First-principles data

PBE run on CaHgAs (space group P63/mmc) finished: mean atomic volume = 24 A^3/atom
PBE run on HfZr2Nb2N5 (space group R3m, rhombohedral), +1% strain applied along the [0001] axis finished: mean atomic volume = 12 A^3/atom
MACE-MPA-0+D3(BJ) (machine-learned potential) run on wurtzite gallium antimonide (space group P63mc, hexagonal), -0.5% strain applied along the [0001] axis finished: mean atomic volume = 29 A^3/atom
LAK run on LiLaMo2O8 (space group I-4, tetragonal), pressurized to 8 GPa finished: mean atomic volume = 12 A^3/atom
GFN1-xTB (tight binding) run on GeSn7 (space group P-43m, cubic), -0.8% strain applied along the [110] axis finished: mean atomic volume = 33 A^3/atom
PBE run on Fe2Co3Ni3 (space group P-4m2) finished: mean atomic volume = 11 A^3/atom
r2SCAN run on MgCdIn4Se8 (space group F-43m) finished: mean atomic volume = 26 A^3/atom
CHGNet 0.3.0 (machine-learned potential) run on YZnIn (space group Imma), -3% uniaxial strain along [010] finished: mean atomic volume = 22 A^3/atom
PBEsol run on Cu5S4Se (space group R3m, rhombohedral) finished: mean atomic volume = 17 A^3/atom
rigid-ion Morse (force field) run on magnesium metagermanate ilmenite, pressurized to 1.5 GPa finished: mean atomic volume = 10 A^3/atom [experiment: MgGeO3 (R-3) at ambient pressure: volume 9.67 Å³/atom (diffraction)]
WC run on hafnium mononitride (space group P-6m2, hexagonal) finished: mean atomic volume = 12 A^3/atom [experiment: HfN (Fm-3m): volume 11.53 Å³/atom (diffraction)]
MACE-MPA-0 (machine-learned potential) run on SnTeO4 (space group Pnma, orthorhombic) finished: mean atomic volume = 20 A^3/atom
PET-OMat-S (machine-learned potential) run on Si2CGe (space group R3m, rhombohedral) finished: mean atomic volume = 15 A^3/atom
LDA run on InBPAs (space group Pm, monoclinic) finished: mean atomic volume = 18 A^3/atom
vdW-DF2 run on As2I2F11 (space group C2, monoclinic) finished: mean atomic volume = 18 A^3/atom
r2SCAN run on InAu3O2 (space group Pmma, orthorhombic), +2.25% strain applied along the [001] axis finished: mean atomic volume = 19 A^3/atom